rhombohedral GaIn6Sb7 [R3m, #160]
functional: SevenNet-0 (machine-learned potential)
remark: without LO-TO splitting
top zone-centre optical mode: 162 cm-1

ZnO [Fm-3m], on the lattice of NiO
functional: DFT-PBE
calculated bandgap energy: 1.52 eV
measured: unstrained ZnO (hexagonal): band gap = 3.2 eV (300 K, direct)

rock-salt CaTe
functional: DFT-r2SCAN
cell volume per atom: 32.5 A^3/atom
measured: volume = 31.93 Å³/atom (diffraction)

orthorhombic Ti2SiGe [Pmmm, #47], shear strain of +1.12% between the [001] and [010] directions
functional: DFT (LDA)
DOS within ~0.2 eV of EF: 0.560 states/eV per atom
strain energy per atom: -0.205 meV per atom
tangential stress: -0.334 GPa

tetragonal Sn2Ir2Ho [I4/mmm, #139]
functional: DFT-PBEsol
ρ: 12.50 g/cm3
⟨dNN⟩: 2.738 Å
lattice parameter a: 4.308 Å
cell parameter along the c axis: 11.26 Å
average distance from the Ir site to its 4 nearest neighbors: 2.587 Å

high-temperature clinoenstatite (MgSiO3) [C2/c], +0.5% uniaxial strain along [100]
functional: DFT-PBE
softest optical mode frequency at q = 0 (negative if unstable): 118.4 cm-1
mean electronic dielectric constant ε∞: 2.780
n_avg (long-wavelength limit, mean over directions): 1.667
measured: unstrained MgSiO3 (Pbca): electronic permittivity = 2.69 (along b, 60 K, polarised infrared reflectance); unstrained MgSiO3 (clinoenstatite): refractive index = 1.654 (at 589 nm, single listed index)

InGa3S4 [P3m1]
functional: PBE+D3(BJ)
cell volume per atom: 22.7 A^3/atom

monoclinic CrTaP8 [C2, #5]
functional: AM05
cell volume per atom: 15.8 A^3/atom

hexagonal MnTe2 [P6_3/mmc, #194]
functional: LDA (VWN)
magnetic moment: 0.80 μB/atom

tetragonal AlGaAs2 [P-4m2, #115], -4.5% equibiaxial strain in (001), other strain components zero
functional: GW (G₀W₀@PBE)
calculated bandgap energy: 1.54 eV

monoclinic Al7GaP8 [Pm, #6]
functional: DFT-PBEsol
harmonic average of the effective mass of holes over crystal directions: 0.415 mₑ
Voigt–Reuss–Hill shear modulus: 44.84 GPa
E_VRH: 114.7 GPa
polycrystalline Poisson's ratio ν (Hill average): 0.279
empirically estimated Vickers hardness: 6.771 GPa

orthorhombic CuMg2 [Fddd, #70], uniaxially strained by +1% along [010]
functional: EAM (force field)
remark: doubtful: it relaxed to a cell whose proportions differ from the given one's by over 8%
cell volume per atom: 19.6 A^3/atom
measured: unstrained CuMg2 (Fddd): volume = 18.22 Å³/atom (diffraction)